Simulation summary

Compound & Symmetry & Functional & Remark & Magnetic moment per atom [μB/atom] & experiment \\
\hline
monoclinic As₂S₅ (arsenic(V) sulfide) & P2₁/c, #14 & r2SCAN+rVV10 & - & 0.0 & - \\
orthorhombic CuGeAsS & Pca2₁, #29 & DFT (r2SCAN) & - & 0.0 & - \\
γ-germanium monotelluride & Pnma, #62 & HSE06+D3 & - & 0.0 & - \\
orthorhombic calcium silver arsenide CaAgAs₂ & Pnma, #62 & DFT (r2SCAN) & - & 0.0 & - \\
triclinic AgCu₆VMo₅O₂₄ & P1, #1 & r2SCAN+U & the magnetic order is undecided & 0.1 & - \\
O'3-sodium nickelate & - & hybrid DFT (HSE06) & - & 0.0 & - \\
monoclinic yttrium iridium sulfide Y₆IrS₅ & C2/m, #12 & DFT (r2SCAN) & - & 0.0 & - \\
monoclinic Cs₂W(O₂)₄ (cesium tetraperoxotungstate(VI)) & P2₁/c, #14 & r2SCANh & - & 0.0 & - \\
orthorhombic magnesium iron carbide MgFeC₂ & Amm2, #38 & DFT (r2SCAN) & - & 0.0 & - \\
Ba4Zr3TiO12 & P4/mmm & hybrid DFT (HSE06) & - & 0.0 & - \\
double perovskite Ba₂CoWO₆ & - & DFT (r2SCAN) & - & 0.0 & saturation moment per atom 0.21 μB (in a saturating field, 1.6 K, pulsed-field magnetization) \\
monoclinic rubidium thorium fluoride RbThF₅ & P2₁/c, #14 & DFT (r2SCAN) & - & 0.0 & - \\